DFT results

Formula	Symmetry	Case	Theory	Remark	Volume [Å^3/atom]	measured
BaLi<sub>2</sub>Se<sub>2</sub>	I4/mmm, tetragonal	-	MACE-MPA-0 (machine-learned potential)	-	23	-
ordered Mg<sub>0.4</sub>Cd<sub>0.4</sub>Hg<sub>0.2</sub>Te	Imm2, orthorhombic	-	MACE-MPA-0 (machine-learned potential)	-	36	-
Cd3Al3Sb3SO2	Cm	-	MACE-MPA-0 (machine-learned potential)	-	24	-
CoSe<sub>2</sub>Ti<sub>3</sub>Zr<sub>3</sub>	P-62m, hexagonal	-	rev-vdW-DF2	-	17	-
Cu<sub>2</sub>GaRh	P4/mmm, tetragonal	+1% uniaxial strain along [110]	hybrid DFT (HSE06)	-	13	-
AlCoCuZn	Cmm2, orthorhombic	-	hybrid DFT (HSE06)	doubtful	13	-
GeO<sub>5</sub>Y<sub>2</sub>	Cmc2<sub>1</sub>, orthorhombic	+2% biaxial strain in the (001) plane	DFT (PBEsol)	-	14	unstrained GeO5Y2 (C2/c): volume = 14.09 Å³/atom (300 K, diffraction)
TiSiO4	C2221	-	DFT (r2SCAN)	-	20	-
ordered Mg<sub>0.5</sub>Hg<sub>0.5</sub>S	R-3m, rhombohedral	-	N12	-	24	-
NaCl-type SSr	-	-	DFT (r2SCAN)	-	28	volume = 27.27 Å³/atom (diffraction)
O<sub>6</sub>RuSrTe	P312, trigonal	-1.6% uniaxial strain along [0001]	BEEF-vdW	-	15	-
NiO<sub>3</sub>Zr	R-3, rhombohedral	+1.5% biaxial strain in the (10-10) plane	DFT (PBEsol)	-	11	-